{"compound": "hexagonal Rh6B6H", "space_group": "P-62m", "system": "ISPIN = 1", "method": "r²SCAN", "calculated VBM–CBM gap [eV]": 0.00}
{"compound": "triclinic Er2(C2O4)(HPO3)2·4H2O", "space_group": "P-1", "method": "an optimally tuned hybrid", "remark": "4f levels left out", "calculated VBM–CBM gap [eV]": 8.03}
{"compound": "cubic LiPtAl2", "space_group": "Fm-3m", "system": "(111) face", "method": "r2SCAN+rVV10", "electron work function [eV]": 3.41}
{"compound": "zinc-doped GaAs containing 50 mol% GaP, with a dopant concentration of 10^19.25 cm⁻³, after growth in 10^−1 bar of hydrogen at 800 °C and anion share 0.45 followed by annealing at 550 °C", "method": "VASP (PBEsol with hybrid band edges)", "log10 hole carrier concentration (cm-3)": 19.23, "log10 of the solubility limit in cm⁻³": 19.59, "supersaturation expressed as a chemical potential difference [eV]": -0.110}
{"compound": "CdTe (dopant: Cu, doping density: 10^20.7/cm³, growth: 1000 °C at anion share 1)", "method": "VASP (PBEsol)", "log10 hole carrier concentration (cm-3)": 20.46, "log10 of the solubility limit in cm⁻³": 20.28, "supersaturation expressed as a chemical potential difference [eV]": 0.140}
{"compound": "KSrFe4P4", "space_group": "Cmmm", "method": "r²SCAN", "net spin moment [μB/atom]": 0.00}
{"compound": "YZrV2Si2", "space_group": "P4mm", "method": "r²SCAN", "cell volume per atom [Å^3/atom]": 17.6}
{"compound": "antifluorite Be2B", "method": "r²SCAN", "ΔE_f [eV/atom]": 0.05, "observed": "formation enthalpy = -16.7 kcal/mol (298 K)"}
{"compound": "cubic CeIr3", "space_group": "Pm-3m", "system": "(110) face", "method": "PBE", "surface formation energy [J m-2]": 2.11}
{"compound": "C11b ReSi2", "method": "PBE", "ΔE_f [eV/atom]": -0.18, "observed": "formation enthalpy = -16.6 kcal/mol, or -0.24 eV/atom (MoSi2 type, 298 K)"}
{"compound": "tetragonal Zr2VAs2", "space_group": "P4/nmm", "method": "r2SCAN+rVV10", "ρ [g/cm³]": 7.14, "energy relative to the most stable decomposition products [meV per atom]": 40, "cohesive energy E_c [eV/atom]": 5.70, "density of states at the Fermi energy [per eV per atom]": 0.38}
{"compound": "hexagonal Li2Ac3Rh7", "space_group": "P63/mmc", "method": "r²SCAN", "net spin moment [μB/atom]": 0.00}
{"compound": "orthorhombic Rb2MoO4", "space_group": "Pnma", "method": "r²SCAN", "cell volume per atom [Å^3/atom]": 20.4, "observed": "Rb2MoO4 (C2/m): volume = 20.24 Å³/atom (diffraction)"}
{"compound": "H2N–Si–O–Si(CH2)–NH2 dimers at +2% strain", "method": "PBE", "strain plus steric repulsion energy [eV per dimer]": 0.92, "E_ion [eV]": 3.34}
{"compound": "MgO: MgO with 2 B, 1 C and 2 O added, and 2 Mg removed, structure 0e6e04", "method": "Our DFT code (PBEsol)", "energy relative to the initial configuration [eV]": -11.35}
{"compound": "rhombohedral SrAuI", "space_group": "R-3m", "method": "vdW-DF-cx", "cell volume per atom [Å^3/atom]": 34.9}